Simulation summary

At the r2SCAN level, Ca$_2$SnO$_4$ (space group No. 55) shows a mean atomic volume of 13.0 Å³ per atom. When it is measured, the volume is 13.02 Å³/atom (diffraction).
At the PBE level, YCrB$_4$ (space group No. 65) shows a magnetic moment per atom of 0.00 μB/atom.
At the QSGW with the vertex level, Li$_2$CaSiO$_4$ (space group No. 121) shows a QP energy gap at the vertex-corrected QSGW level of 9.13 eV and a vertex-corrected QSGW direct band gap of 9.62 eV.
According to r2SCAN, Pb$_2$InNbO$_6$ (space group No. 146) has a magnetic moment per atom of 0.00 μB/atom.
At the r2SCAN+rVV10 level, K$_2$Te$_7$ (space group No. 2) (without spin polarization) shows a density ρ of 5.05 g/cm³ and a cohesive energy of the solid of 2.61 eV atom⁻¹.
At the PBE level, VRe (space group Pm-3m) shows a density ρ of 14.08 g/cm³, an energy above the convex hull of competing phases of -175 meV/atom, a cohesive energy of the solid of 6.97 eV atom⁻¹ and a N(E$_F$) of 0.51 per eV per atom.
At the HSE06 level, ordered Na$_{0.5}$Li$_{0.5}$BeN (space group No. 140) shows a computed E$_g$^dir of 3.56 eV and a density ρ of 2.18 g/cm³.
According to r2SCAN, rosiaite-type NiSb$_2$O$_6$ has a mean atomic volume of 11.4 Å³ per atom.
At the r2SCAN level, SrMgTiO$_4$ (space group No. 99) shows a ΔH$_f$ of -3.21 eV atom⁻¹.
At the r2SCAN level, CuHf4N3 (space group R-3m) shows a density ρ of 12.91 g/cm³, an energy above the convex hull of competing phases of 81 meV/atom, a cohesive energy of the solid of 6.88 eV atom⁻¹ and a N(E$_F$) of 0.25 per eV per atom.
At the r2SCAN level, Mg$_2$Ti$_3$F$_{15}$ (space group No. 10) shows a density ρ of 2.64 g/cm³, an energy above the convex hull of competing phases of 46 meV/atom, a cohesive energy of the solid of 5.23 eV atom⁻¹ and a N(E$_F$) of 0.14 per eV per atom.
At the r2SCAN level, BiBO$_3$ (space group No. 160) shows a density ρ of 7.20 g/cm³, an energy above the convex hull of competing phases of 44 meV/atom and a cohesive energy of the solid of 5.31 eV atom⁻¹.
According to r2SCAN, NaInSn$_2$Sb$_4$ (space group No. 121) has a density ρ of 4.90 g/cm³, an energy above the convex hull of competing phases of 110 meV/atom and a N(E$_F$) of 0.02 per eV per atom.
At the r2SCAN level, K3ThF7 (space group P4/mbm, #127) shows a computed E$_g$^dir of 5.18 eV.
At the r2SCAN level, YCd$_2$ (space group No. 164) shows an incompressibility of 62 GPa.
At the PBE level, Ti$_3$FeBe$_3$Si$_2$ (space group No. 189) shows a density ρ of 4.18 g/cm³, an energy above the convex hull of competing phases of 103 meV/atom, a cohesive energy of the solid of 5.01 eV atom⁻¹ and a N(E$_F$) of 0.52 per eV per atom.